Within GW (G0W0 from HSE06), AlAs5In4 (#82) is found to have a calculated smallest valence-to-conduction band gap at the same k-point of 0.935 eV.

Measurements on AlIn3P4 (alloy, P63mc) find a band gap of 2.05 eV (nanostructure, 300 K, cathodoluminescence). AlIn3P4 (#160) was studied in optB88-vdW, where its calculated smallest valence-to-conduction band gap at the same k-point equals 0.728 eV.

Within HISS, Al2BeSeTe3 (#1) (-3% uniaxial strain along [100]) is found to have a calculated smallest valence-to-conduction band gap at the same k-point of 2.677 eV.

pyrochlore calcium pyrotantalate (-1.5% uniaxial strain along [111]) was studied in MS0, where its calculated smallest valence-to-conduction band gap at the same k-point equals 2.518 eV.

Within GW (G0W0 from PBEsol), InS6Sb2Sc (#160) (-1.5% biaxial strain in the (0001) plane) is found to have a calculated smallest valence-to-conduction band gap at the same k-point of 1.220 eV.

Within HISS, Hg3ZnSTe3 (R3m) (+1.2% biaxial strain in the (11-20) plane) is found to have a calculated smallest valence-to-conduction band gap at the same k-point of 0.749 eV, an E(ε) − E(0) of 2.268 meV/atom and a mean in-plane stress (negative in compression) of 0.997 GPa.

Cs2O2S2W (#15) was studied in DD-RSH-CAM+SOC, where its calculated smallest valence-to-conduction band gap at the same k-point equals 5.248 eV.

Within SOGGA, AsMg2P3Sn2 (#5) (+1.5% biaxial strain in the (001) plane) is found to have a calculated smallest valence-to-conduction band gap at the same k-point of 1.016 eV.

B3InN4 (#6) was studied in sX-LDA, where its calculated smallest valence-to-conduction band gap at the same k-point equals 1.159 eV and its hole effective mass mh* harmonically averaged over directions equals 0.599 mₑ.

PbSn4Te5 (#79) was studied in MVS, where its calculated smallest valence-to-conduction band gap at the same k-point equals 0.353 eV.

AlGa2Sb3 (#119) (+3.6% uniaxial strain along [100]) was studied in LDA (remark: doubtful: the gap is so narrow that the bands may be crossed or inverted), where its calculated smallest valence-to-conduction band gap at the same k-point equals 0.090 eV.

Within r²SCAN, Mg2Be2SSe3 (P3m1) is found to have a calculated smallest valence-to-conduction band gap at the same k-point of 3.605 eV.

Cs2PoI6 (I4/m) (+3% biaxial strain in the (001) plane) was studied in BLYP+D3, where its calculated smallest valence-to-conduction band gap at the same k-point equals 1.468 eV.

Within EV93, GeO4Si (#65) is found to have a calculated smallest valence-to-conduction band gap at the same k-point of 3.508 eV.

BIn2P3 (#119) (-0.5% biaxial strain in the (001) plane) was studied in GGA-PBEsol, where its calculated smallest valence-to-conduction band gap at the same k-point equals 0.277 eV.

Within HSE, Fe2INaO6 (#146) is found to have a calculated smallest valence-to-conduction band gap at the same k-point of 3.362 eV and a maximum spin magnetic moment on a single atom of 4.068 μ_B.

YSF (Pnma) was studied in M08-SO, where its calculated smallest valence-to-conduction band gap at the same k-point equals 6.908 eV.

Al2MgO6Ti (#146) was studied in r²SCAN, where its calculated smallest valence-to-conduction band gap at the same k-point equals 3.973 eV.

TlPN2 (Fd-3m) (on the lattice of CsPN2) was studied in HSE, where its calculated smallest valence-to-conduction band gap at the same k-point equals 2.021 eV.

α-CdSO4 (Pmn21) was studied in LDA, where its calculated smallest valence-to-conduction band gap at the same k-point equals 3.814 eV.

Measurements on unstrained CdGa2O4 (Fd-3m) find a band gap of 3.5 eV (powder, diffuse reflectance). CdGa2O4 (cadmium gallate) (#111) (-1.2% biaxial strain in the (001) plane) was studied in r2SCAN0, where its calculated smallest valence-to-conduction band gap at the same k-point equals 4.185 eV.

O4SiSn (#20) was studied in HSE, where its calculated smallest valence-to-conduction band gap at the same k-point equals 5.062 eV.

KN3 (potassium azide) (#123) was studied in HSE, where its calculated smallest valence-to-conduction band gap at the same k-point equals 4.937 eV.

MoS3Se3W2 (#8) was studied in HSE06+D3(BJ), where its calculated smallest valence-to-conduction band gap at the same k-point equals 2.083 eV and its hole effective mass mh* harmonically averaged over directions equals 0.705 mₑ.